- Sc4AlAs [I422]: DFT-r2SCAN formation energy per atom -0.6 eV atom⁻¹
- orthorhombic LuCoH₄ [Cmcm, No. 63]: DFT-r2SCAN net spin moment 0.0 μB per atom
- hexagonal LaNiIn [P6̄2m, No. 189]: DFT-r2SCAN density ρ 7.74 g/cc, energy relative to competing phases 41 meV per atom, E_coh 4.16 eV atom⁻¹, total DOS at the Fermi energy 0.94 per eV per atom
- orthorhombic VO [Cmc2₁, No. 36]: r2SCAN+U+rVV10 mean atomic volume 10 Å³/atom; vs experiment: VO (Fm-3m): volume 8.57 Å³/atom (diffraction)
- orthorhombic SrMgCu [Pnma, No. 62]: DFT-r2SCAN occupied Cu d-band width (central 80% of states) 0.36 eV
- cubic ordered LaMg₀.₅Zn₀.₅ [Fm3̄m, No. 225]: DFT-r2SCAN density ρ 5.31 g/cc, energy relative to competing phases 42 meV per atom, E_coh 2.95 eV atom⁻¹, total DOS at the Fermi energy 0.99 per eV per atom
- WMoCl6 [R32]: r2SCAN+U+rVV10 net spin moment 0.0 μB per atom
- cubic GdMgAl₄ [F4̄3m, No. 216]: DFT-r2SCAN formation energy per atom -0.3 eV atom⁻¹